- Sc3InO6 (Cm), +2.4% biaxial strain in the (010) plane: PET-MAD-S 1.6 (machine-learned potential) total energy per atom referenced to zero strain 13.45 meV atom⁻¹, direction-averaged in-plane stress σ_ip (positive for tension) 7.074 GPa
- RhNaO2 (R-3m): RPBE mean carrier speed at the Fermi energy 1.505 10⁵ m/s
- HfMnNaF7 (Cmcm): DFT (r2SCAN) largest on-site spin moment 4.640 μB
- rock-salt SiC (Fm-3m), +3.6% uniaxial strain along [111], other dimensions held: GFN1-xTB (tight binding) calculated energy band gap 2.40 eV; vs observed: unstrained SiC (hexagonal, c = 1.5117 nm, P63mc): band gap = 2.86 eV (300 K)
- BaPbZrHfO6 (Pmm2): DFT (r2SCAN) orientationally averaged effective hole mass (harmonic average) 0.634 mₑ
- TiZrO4 (Pc): DFT (PBE) average volume per atom 11.2 A^3/atom
- ordered Sn0.5Si0.5O2 (C2): DFT (PBEsol) (remark: doubtful) orientationally averaged effective hole mass (harmonic average) 6.634 mₑ
- TiAsCl (P3m1): GW (G0W0 from PBEsol) calculated minimum vertical band gap 1.198 eV
- VHfSe4, isolated sheet: DFT (PBEsol) WF 5.35 eV
- Mg14ZnSb (P-6m2): SevenNet-l3i5 (machine-learned potential) average volume per atom 22.4 A^3/atom
- titania (P4_2/nmc): r2SCAN+SOC average volume per atom 9.8 A^3/atom; vs observed: TiO2 (P42/mnm): volume = 10.41 Å³/atom (diffraction)
- SnSi3O8 (Fmm2), at 2 GPa: DFT-LDA calculated minimum vertical band gap 3.340 eV
- ScBN2 (P3m1), on the lattice of AlBN2: DFT (PBEsol) one-third of the trace of the high-frequency dielectric tensor 8.431
- FePt2Ni (P4/mmm), +3% biaxial strain in the (110) plane, other dimensions held: DFT (PBEsol) magnetic moment per atom 1.22 μ_B/atom
- Sb2RuFeO6 (R3): DFT (PBEsol) E_f -1.12 eV/atom
- Co4Mn3LiO12 (Im-3): DFT (r2SCAN) largest on-site spin moment 3.770 μB